Computed values

With revPBE0, we obtain for SrAu2GeO4 (space group No. 23) (-3% uniaxial strain along [010]) a calculated smallest direct gap of 2.771 eV.
Calculations on C5FeO5 (space group No. 15) (at 1 GPa) with HSE06+D3 yield a cell volume per atom of 14.6 Å^3/atom. When C5FeO5 (C2/c) at ambient pressure is measured, the volume is 16.01 Å³/atom (diffraction).
With DFT (r2SCAN), we obtain for BeSe2 (space group No. 58) a formation energy of -0.31 eV per atom.
Calculations on C10H14N4NiO10 (space group No. 2) (at 2 GPa) with hybrid DFT (HSE06) yield a calculated electronic band gap of 3.95 eV.
Calculations on CeRhNiSnSb (space group P4/nmm) with PBEsol+SOC yield a net magnetization of 0.06 Bohr magnetons per atom.
Calculations on Ag2Al3 (space group No. 164) with hybrid DFT (HSE06) yield a formation energy of 0.06 eV per atom.
With hybrid DFT (HSE06), we obtain for Cd7S5Se2 (space group No. 12) (remark: doubtful) a calculated electronic band gap of 0.65 eV.
Calculations on Os3Ge (space group No. 221) with DFT-LDA yield a DOS near E_F (about ±0.2 eV) of 1.752 states/eV per atom, a mean magnitude of the group velocity on the Fermi surface of 2.887 10⁵ m/s and a max. atomic spin moment m_s of 0.000 Bohr magnetons.
With DFT (PBEsol), we obtain for Hf2CoIn (space group No. 123) (spins alternating (100) planes) a DOS near E_F (about ±0.4 eV) of 0.971 states/eV per atom, a max. atomic spin moment m_s of 0.674 Bohr magnetons and an E − E(FM start) of 1.36 meV per Co atom.
With DFT-LDA, we obtain for AgW3 (space group Fm-3m) a cell volume per atom of 15.6 Å^3/atom.
Calculations on TaW3Se8 (space group No. 44) with r²SCAN+D3(BJ) yield a lattice parameter a of 3.341 Å, a unit-cell edge length b of 25.90 Å, a lattice parameter c of 5.784 Å, a mass per unit volume of 9.052 g/cm³, a ⟨d_NN⟩ of 2.538 Å and a shortest W nearest-neighbour distance of 2.529 Å.
Calculations on Mn6ZnSiN2 (space group No. 123) with DFT (PBEsol) yield a DOS near E_F (about ±0.2 eV) of 0.716 states/eV per atom, a degree of spin polarisation around E_F of -23.45 %, a max. atomic spin moment m_s of 2.300 Bohr magnetons, a spin-orbit-induced magnetic anisotropy energy (positive for an easy axis) of -0.050 meV per atom, a K_u of -0.789 MJ/m³ and an orbital contribution to the magnetic moment of the most magnetic element of 0.018 Bohr magnetons.
With DFT (PBEsol), we obtain for La2BiTe (space group No. 67) a DOS near E_F (about ±0.4 eV) of 0.524 states/eV per atom.
With vdW-DF2, we obtain for Cs2PdF3I (space group No. 38) (remark: doubtful) a hole effective mass (harmonic mean over directions) of 1.286 m0.
Calculations on MnCo3 (space group No. 194) with AM05 (remark: doubtful: it includes the strain energy of another functional's geometry) yield a formation energy of 0.04 eV per atom.
With PET-OMat-S (machine-learned potential), we obtain for A15 Nb3Sb (+2% uniaxial strain along [001]) a cell volume per atom of 19.0 Å^3/atom. Experiment gives unstrained Nb3Sb (Pm-3n) a volume of 18.19 Å³/atom (diffraction).